{"compound": "Sn2Ge7Si", "space_group": "R3m", "method": "PBE", "remark": "without LO-TO splitting", "highest zone-center phonon frequency [cm-1]": 361}
{"compound": "Ge2ZrSnO6", "space_group": "P4/mmm", "method": "PBE", "formation energy [eV/atom]": -1.55}
{"compound": "GeSb2SeTe3", "space_group": "R3m", "system": "+1.2% [0001] uniaxial strain", "method": "PBEsol", "volume [Å³/atom]": 27.8}
{"compound": "SnGe", "space_group": "F-43m", "method": "PBEsol", "volume [Å³/atom]": 28.8}
{"compound": "vanadium(III) chloride", "system": "2D sheet", "method": "LDA+U", "remark": "not the ground state", "net magnetic moment [μB/atom]": 0.00}
{"compound": "Pd3Cd7", "space_group": "Im-3m", "method": "r2SCAN", "formation energy [eV/atom]": -0.20}
{"compound": "Al4As3Sb", "space_group": "R3m", "system": "(10-10)-plane biaxial strain: +3.6%, cell clamped out of plane", "method": "PBE", "hole mass (harmonic mean over directions) [m_e]": 0.217}
{"compound": "wurtzite AlSb", "space_group": "P63mc", "method": "AM05", "volume [Å³/atom]": 29.7, "experimental value": "AlSb (F-43m): volume 28.86 Å³/atom (diffraction)"}
{"compound": "CoPt3Ni2Cu6", "space_group": "Pmm2", "system": "+1.2% biaxial strain in the (100) plane", "method": "PBEsol", "density of states within about 0.4 eV of the Fermi level [states/eV per atom]": 0.820, "spin polarisation near the Fermi level [%]": -22.31, "largest spin moment on one atom [μB]": 1.616, "energy relative to the unstrained cell [meV/atom]": 3.275, "mean in-plane stress, positive in tension [GPa]": 3.826}
{"compound": "tantalum pentoxide", "space_group": "Cmmm", "method": "PBE", "volume [Å³/atom]": 13.8, "experimental value": "Ta2O5 (Pmmm): volume 12.73 Å³/atom (diffraction)"}
{"compound": "germanium antimonide", "space_group": "F-43m", "method": "PW91", "density of states at the Fermi level [states/eV per atom]": 1.129, "mean Fermi velocity [10⁵ m/s]": 4.535}
{"compound": "TiAl2", "space_group": "Fm-3m", "method": "PW91", "mean Fermi velocity [10⁵ m/s]": 4.082}
{"compound": "KBeSb", "space_group": "P63/mmc", "method": "PBEsol", "bulk modulus [GPa]": 33}
{"compound": "CrTi6C4Ge", "space_group": "P-6m2", "method": "PET-OMat-S (machine-learned potential)", "shear modulus (Hill average) [GPa]": 104.4, "Young's modulus (Hill average) [GPa]": 265.3, "elastic constant C11 [GPa]": 344.9, "elastic constant C12 [GPa]": 118.6, "elastic constant C13 [GPa]": 114.2, "elastic constant C33 [GPa]": 348.4}
{"compound": "β-tin nitride", "method": "CHGNet 0.3.0 (machine-learned potential)", "volume [Å³/atom]": 17.4}
{"compound": "Ru2PtNi", "space_group": "Cmmm", "method": "PBE", "volume [Å³/atom]": 13.7}
{"compound": "dicesium trisulfide", "space_group": "Cmc21", "system": "(010) plane strained biaxially by +2%", "method": "PBEsol", "energy relative to the unstrained cell [meV/atom]": 0.855, "mean in-plane stress, positive in tension [GPa]": 0.281}
{"compound": "CdPbAs2", "space_group": "P-4m2", "method": "LDA", "mean Fermi velocity [10⁵ m/s]": 4.105}
{"compound": "Zn4SnSiO8", "space_group": "F-43m", "method": "SevenNet-l3i5 (machine-learned potential)", "lowest optical phonon at the zone centre (negative if imaginary) [cm⁻¹]": 70.22}
{"compound": "SnPtSe4", "system": "2D sheet, in the unit cell of SnPtS4", "method": "HSE06", "electron affinity [eV]": 4.48}
{"compound": "scandium(III) telluride", "space_group": "R-3m", "method": "LDA", "formation energy [eV/atom]": -1.24}
{"compound": "K2LiOs2O6", "space_group": "R-3", "method": "SevenNet-l3i5 (machine-learned potential)", "bulk modulus [GPa]": 67}
{"compound": "CuRhO2", "space_group": "I41/amd", "method": "revPBE", "calculated band gap [eV]": 0.00, "experimental value": "CuRhO2 (R-3m): optical gap 1.9 eV (roughly, at an unstated temperature, by diffuse reflectance, on a powder)"}
{"compound": "ZrTiN2", "space_group": "P4/mmm", "method": "PBEsol", "density of states within about 0.2 eV of the Fermi level [states/eV per atom]": 0.404, "mean Fermi velocity [10⁵ m/s]": 7.517, "shear modulus (Hill average) [GPa]": 173.4, "Young's modulus (Hill average) [GPa]": 430.3, "elastic constant C11 [GPa]": 502.0, "elastic constant C12 [GPa]": 213.8}